* CoAgTe$_4$ [No. 10], external pressure of 0.5 GPa: DFT (LDA) volume 23.8 Å³ per atom
* Ba$_4$MgZn$_3$Ge$_4$ [No. 121]: DFT-PBEsol volume 25.9 Å³ per atom
* BaMgPt$_2$Zn [No. 119]: PET-MAD-S 1.6 (machine-learned potential) volume 21.6 Å³ per atom
* KH [P63/mmc]: PET-OMAD-S (machine-learned potential) volume 21.9 Å³ per atom [measured: KH (Fm-3m): volume = 23.15 Å³/atom (diffraction)]
* InTaSe$_4$ [No. 13], uniaxial strain ε = +1% along [100]: DFT-PBEsol volume 24.2 Å³ per atom
* Ta$_2$V$_2$Si$_4$SbP$_3$ [No. 107]: DFT-PBEsol volume 14.7 Å³ per atom
* CuInSSe [No. 24], uniaxial strain ε = -1.5% along [001]: r2SCAN+SOC volume 22.7 Å³ per atom
* CoAuP [P4/nmm]: DFT (LDA) volume 13.2 Å³ per atom
* YZrN$_2$ [No. 123]: DFT-r2SCAN volume 13.2 Å³ per atom
* Y$_2$PtCu [No. 38]: DFT-HSE06 volume 22.1 Å³ per atom
* LaSi2NbO8 [I-4m2]: DFT (LDA) volume 11.5 Å³ per atom
* wurtzite aluminum nitride [No. 186]: MEAM (force field) volume 10.4 Å³ per atom [measured: volume = 10.43 Å³/atom (diffraction)]